CdSO4 (space group No. 63) was studied in r2SCAN, where its volume equals 13.2 Å³ per atom. In experiments on CdSO4 (Pmn21), the volume is 12.12 Å³/atom (diffraction). Within HSE06, UOTe (space group No. 129) is found to have a formation energy of -2.58 eV per atom. Within VASP (PBEsol), Cu2O, doped with 10^15 cm⁻³ Na, grown at 500 °C with anion share 1 and 10^0 bar of hydrogen, annealed at 500 °C (remark: hydrogen from H2 or its compound with the anion, whichever gives it the lower chemical potential) is found to have an acceptor level of 0.145 eV and a log10 of the compensating charge per cm³ of 13.43. Pt3B2 (space group No. 167) (nonmagnetic calculation) was studied in r2SCAN+rVV10, where its density equals 16.56 g/cm³, its cohesive energy equals 6.43 eV/atom and its states at Fermi level equals 0.129 per eV per atom. Within r2SCAN, YGaS2 (space group R-3m) is found to have a flatness of the equilibrium shape of 5.42, an elongation of the equilibrium shape of 1 and a formation energy of a 5 nm particle of -1.467 eV per atom. scheelite CaWO4 was studied in r2SCAN, where its formation energy equals -2.88 eV per atom. Experiment gives it a formation enthalpy of -387 kcal/mol (298 K). Pd6As2P (space group No. 189) was studied in r2SCAN, where its formation energy equals -0.40 eV per atom. Within our DFT code (r2SCAN), Li-doped ZnTe (10^18.3 cm⁻³) grown at 1000 °C with an anion share of 0.2 is found to have a log10 of the holes per cm³ of 18.30, an acceptor level of 0.0447 eV, a log10 of the solubility per cm³ of 20.57 and a supersaturation of -0.689 eV. TlV6S8 (space group No. 147) was studied in LDA, where its density equals 5.77 g/cm³ and its states at Fermi level equals 0.44 per eV per atom. Within r2SCAN, the (10-10) surface of BaRh (space group No. 194) is found to have a work function of 1.87 eV. Within our DFT code (PBEsol), HfO2: monoclinic HfO2 with 3 C and 1 Ti added, and 1 Hf and 1 O removed, in charge state +2, structure 33a6e0 is found to have an energy from the start of -2.00 eV. BaTh2Pt3 (space group Cmcm) was studied in PBE, where its volume equals 26.9 Å³ per atom. Within our DFT code (r2SCAN), ZnO, doped with 10^18 cm⁻³ N, grown at 1100 °C with anion share 0.3 is found to have a Fermi level at 300 K of 1.13 eV, an acceptor level of 0.627 eV, a log10 of the compensating charge per cm³ of 17.62 and a supersaturation of 0.668 eV. Within r2SCAN+D4, the (001) surface of LuTeBr (space group P21/m) is found to have an ionization potential of 5.89 eV. L12 Pt3Pb (space group Pm-3m) was studied in r2SCAN+rVV10, where its formation energy equals -0.13 eV per atom. Tl2MoO6 (space group I-42m) was studied in r2SCAN+U, where its formation energy equals -1.28 eV per atom.